First-principles data

DFT (PBEsol) gives Sc5Al2N7 (C2/m) a shortest distance from N to its first shell of neighbours of 2.109 Å and a longest distance from N to its first shell of neighbours of 2.246 Å.
DFT (PBEsol) gives FeTiLa<sub>2</sub>O<sub>6</sub> (#123) a lattice constant a of 3.873 Å, a lattice constant c of 7.625 Å, a density of 6.934 g/cm³ and a mean distance to the nearest neighbour of 2.061 Å.
DFT (PBEsol) predicts that ZnB2CSi (Pmn21) (pressurized to 3 GPa) has a volume of 11.7 Å³ per atom.
DFT (r2SCAN) predicts that Sn<sub>8</sub>AgSb (#21) has a theoretical band gap of 0.00 eV.
hybrid DFT (HSE06) predicts that AlZr<sub>4</sub>N<sub>3</sub> (#194) has a theoretical band gap of 0.00 eV.
PBE+D4 predicts that InGa2AlO6 (R3) (-4.5% uniaxial strain along [1-100], other dimensions held) has a theoretical smallest direct gap of 2.822 eV.
DFT (r2SCAN) gives In<sub>2</sub>PI (#187) a theoretical smallest direct gap of 0.968 eV.
DFT (r2SCAN) predicts that trigonal Se (remark: doubtful: it relaxed to a cell whose proportions differ from the given one's by over 8%) has a volume of 28.6 Å³ per atom. As measured, Se (P3221) has a volume of 26.10 Å³/atom (diffraction).
AM05 predicts that Ba2TiSnO6 (P4/mmm) (-1.5% biaxial strain in the (001) plane) has a theoretical smallest direct gap of 2.132 eV.
DFT (PBEsol) gives NbN (Fm-3m) a volume of 10.4 Å³ per atom. Experimentally, NbN (Fm-3m) has a volume of 10.47 Å³/atom (diffraction).
DFT (PBE) predicts that cubic TiPbO<sub>3</sub> (#221) has a shear modulus (Hill average) of 92.89 GPa, a Young's modulus (Hill average) of 236.7 GPa, an elastic constant C11 of 284.1 GPa, an elastic constant C12 of 120.0 GPa and an elastic constant C44 of 100.9 GPa. Measurements on it find a C11 of 234 GPa (cubic paraelectric, 783 K) and a C44 of 62 GPa (cubic paraelectric, 783 K). Measurements on TiPbO3 (P4mm) find a Young's modulus of 81 GPa (298 K).
DFT (PBEsol) predicts that GeSi<sub>2</sub>N<sub>4</sub> (#11) (ε<sub>biax</sub> = -3.6% in the (001) plane, all other strains zero) has a mean distance to the nearest neighbour of 1.718 Å, a shortest distance from Si to its first shell of neighbours of 1.703 Å and a longest distance from Si to its first shell of neighbours of 1.716 Å.
DFT (PBE) gives TiSi (#65) ((001) biaxial strain, ε = +1.5%) (remark: without LO-TO splitting) a highest zone-center phonon frequency of 348 cm⁻¹.
SevenNet-l3i5 (machine-learned potential) predicts that Ca2In2O5 (I4/mmm) has a lowest optical phonon at the zone centre (negative if imaginary) of -279.8 cm⁻¹.
PET-OMat-S (machine-learned potential) predicts that Si<sub>8</sub>C<sub>3</sub>Ge<sub>5</sub> (#8) has a lowest optical phonon at the zone centre (negative if imaginary) of 54.65 cm⁻¹.
DFT (PBEsol) gives Pt (Fm-3m) an elastic constant C44 of 78.76 GPa. In experiments on it, the C44 is 73.4 GPa (single crystal, 300 K, inelastic X-ray scattering).